We ran RPBE on the (112) surface of La2Pd4GaGe3 (space group P-4m2) (remark: on (112), S next to La and Pd, H to Ga, La and Pd) and found that its RPBE dissociative adsorption energy of H2S (adjacent fragments) is -0.86 eV.

We ran DFT-r2SCAN on Ca3Au4Ga7 (space group Immm) and found that its calculated density is 8.49 g/cm^3, its energy relative to the most stable decomposition products is 41 meV atom⁻¹, its cohesive energy is 3.39 eV atom⁻¹ and its total density of states (TDOS) at E_F is 0.33 per eV per atom.

When CdSc2O4 (space group Fd-3m) is calculated with r2SCAN+rVV10, the elongation of the equilibrium crystal habit is 1, the flatness of the crystal's equilibrium form is 1, the surface area fraction of the dominant form on the equilibrium crystal shape is 50 %, the mean specific surface energy of the Wulff polyhedron is 1.58 J/m^2, the formation energy of a 5-nanometer particle is -2.996 eV atom⁻¹ and the Wadell sphericity of the Wulff polyhedron is 0.936.

We ran DFT-r2SCAN on Ni5Ga3 (space group Cmmm) and found that its cell volume per atom is 11.5 Å^3/atom. As measured, Ni5Ga3 (Cmmm) has a volume of 11.92 Å³/atom (diffraction).

When RbNaTe5 (space group Cm) is calculated with r2SCAN+rVV10, the cell volume per atom is 36.4 Å^3/atom.

We ran r2SCAN+rVV10 on La6Sn3O2 (space group I4/mmm) and found that its shear modulus μ is 32 GPa and its Young's modulus is 83 GPa.

When CaAl2Si2-type BaMg2As2 is calculated with r2SCAN+rVV10, the E_f is -1.15 eV atom⁻¹.

We ran DFT-r2SCAN on NbIn31P32 (space group P-43m) (remark: the magnetic order is undecided) and found that its total magnetic moment per atom is 0.03 μB/atom.

When the (101) surface of marcasite-type MnSb2 (space group Pnnm) (slab: large) is calculated with DFT-r2SCAN, the r²SCAN adsorption energy of H is 0.09 eV, the r²SCAN adsorption energy of N is 1.34 eV and the E_ads(H) − E_ads(N) (r2SCAN) is -1.247 eV.

We ran DFT-r2SCAN on a (201) slab of B20 RhGe and found that its vacuum work function is 4.76 eV.

When Ag16Cu8ReP7Se32 (space group P1) is calculated with DFT-r2SCAN, the max. atomic moment is 0.93 μ_B, the μ_0M_s is 0.00 T and the energetic preference for ferromagnetism over the lowest-lying alternative ordering is -1 meV per magnetic atom.

When Y16ZrRu15O48 (space group P-1) is calculated with DFT-r2SCAN, the shear modulus μ is 70 GPa and the Young's modulus is 187 GPa.

We ran r2SCAN+U on the (11-20) surface of ZnMnSiO4 (space group R-3) and found that its surface energy per unit area is 0.97 J/m^2.

When the (211) surface of Zr3P (space group P42/n) is calculated with DFT-r2SCAN, the vacuum work function is 3.79 eV.

We ran r2SCAN+U on Mg30CoMnO32 (space group P4/mmm) and found that its shear modulus μ is 130 GPa and its Young's modulus is 309 GPa.

We ran HSE06 with spin-orbit coupling where it matters, over all directions on BeSiAsP (space group Cc) (carriers: electrons) and found that its average electron effective mass is 0.35 mₑ.

We ran r2SCAN, against HSE06's band edges on Pb on Bi's site in Bi12SnO20 (space group I23) and found that its donor ionisation energy (E_C − E_D) is 2.50 eV, its defect acceptor level above the valence band edge is 1.01 eV and its distance of the deepest charge transition level from the closer band edge is 1.01 eV.

We ran RPBE on a (10-12) slab of ErAgSn (space group P63mc) (remark: on the Sn side of (10−12), O next to Er, H to Er and Sn) and found that its dissociation barrier of adsorbed H2O (RPBE) is 0.29 eV, its transition-state energy E_TS for dissociative adsorption of H2O with the RPBE functional is -0.489 eV and its RPBE dissociative adsorption energy of H2O (adjacent fragments) is -1.88 eV.

We ran HSE06+MBD-FI (on r2SCAN+rVV10's structures) on Na2Mg(SO3)2·2H2O (space group P-1) (scheme: MBD-FI, parts: layers) (remark: unreliable with an alkali metal) and found that its interlayer binding energy (HSE06+MBD-FI) is 35.2 meV/Å^2.

When a (131) slab of Rh3Cd2Sn (space group Cmmm) is calculated with DFT-r2SCAN, the surface energy per unit area is 1.43 J/m^2.

We ran DFT-r2SCAN on HfTaSe4 (space group C2/m) and found that its E_f is -1.20 eV atom⁻¹.

We ran G₀W₀@HSE06 on Cd3BeS4 (space group I-42m) (start: HSE06) and found that its minimum direct energy gap E_g from HSE06-based G₀W₀ is 3.39 eV and its smallest vertical gap relative to the band gap E_g, both from HSE06-based G₀W₀ is 0.00 eV.

When Y2Zn3Ge (space group Pmc21) is calculated with DFT-r2SCAN, the E_f is -0.61 eV atom⁻¹.

We ran DFT-r2SCAN on a (2-10) slab of Li2Mg2Ag5 (space group P-1) and found that its surface energy per unit area is 0.87 J/m^2.